Formula & Symmetry & Case & experiment & Method & Volume [Å³/atom] \\
\hline
B11 TiAg & P4/nmm, tetragonal & - & TiAg (P4/mmm): volume = 17.17 Å³/atom (diffraction) & GGA-PBEsol & 16.6 \\
Al$_2$BAs$_3$ & I$\bar{4}$m2, tetragonal & ε$_{biax}$ = -0.5% in the (110) plane & - & PBEsol+D3(BJ) & 19.3 \\